Simulation summary

Formula  Space group  Case  lab value  Method  Remark  Highest optical phonon frequency at Γ [1/cm]
Pb2CdSnTe4  R3m  -  -  r²SCAN  without LO-TO splitting  129
B1 calcia  -  -1% biaxial strain in the (110) plane  unstrained CaO (Fm-3m): highest zone-centre phonon = 311 cm⁻¹  BLYP+D3  without LO-TO splitting  307
Nb-Rh-Pt-Zn compound NbRhPtZn  I-4m2  -  -  GGA-PBEsol  without LO-TO splitting  226
CoAs2  P21/c  +1% uniaxial strain along [010]  -  GGA-PBEsol  without LO-TO splitting  327
Y-Rh-Au-In compound YRhAuIn  Pmmm  -  -  GGA-PBEsol  without LO-TO splitting  185
lithium scandium selenide LiScSe2  R-3m  -  -  GGA-PBEsol  without LO-TO splitting  313
tungsten aluminum sulfide WAlS4  Cmmm  +1.8% shear strain between [100] and [001]  -  MACE-MPA-0 (machine-learned potential)  without LO-TO splitting  405
AlB2FeO6  R-3  -  -  GGA-PBEsol  not the ground state; without LO-TO splitting  1220
alpha-tin(II) selenide  Pnma  -0.8% uniaxial strain along [100]  -  r2SCAN+rVV10  without LO-TO splitting  195
IrIn6  P4/mmm  -1% biaxial strain in the (001) plane  -  PET-OMAD-S (machine-learned potential)  without LO-TO splitting  172
silver bismuth oxide AgBiO2  P2_1/m  -  -  r²SCAN  without LO-TO splitting  573
Cl4K2O2Ru  I4/mmm  -  -  GGA-PBEsol  without LO-TO splitting  894
NbVAu2  P4/mmm  -  -  HSE  without LO-TO splitting  196
potassium iridium selenide KIrSe2  P-3m1  -  -  r²SCAN  without LO-TO splitting  216
ThCdNAs  R-3m  +1.5% uniaxial strain along [11-20], other dimensions held  -  GGA-PBEsol  without LO-TO splitting  528
V-Cu compound V3Cu2  I4/mmm  -  -  HSE  without LO-TO splitting  321
Mg-Ta-Ir compound MgTaIr2  Pmmm  -  -  GGA-PBEsol  without LO-TO splitting  353
La-Rh-Sn compound LaRhSn3  I4mm  -  -  GGA-PBEsol  without LO-TO splitting  236
silver lanthanum telluride AgLaTe2  R-3m  -  -  GGA-PBEsol  without LO-TO splitting  120
Al3As2Ga3Sb4  P3m1  -  -  r²SCAN  without LO-TO splitting  357
Al2As2GaInSb2  Cm  +3.6% uniaxial strain along [010]  -  PET-MAD-S 1.6 (machine-learned potential)  without LO-TO splitting  335
Ta-Rh-Ni-Au compound TaRhNiAu  I-4m2  -  -  GGA-PBEsol  without LO-TO splitting  202
hcp ruthenium metal  P6_3/mmc  -3% uniaxial strain along [11-20]  -  EAM (force field)  without LO-TO splitting  325
Ti-Co-Al compound TiCo2Al2  I4/mmm  at 4 GPa  -  HSE  doubtful: it relaxed to a cell whose proportions differ from the given one's by over 8%; without LO-TO splitting  325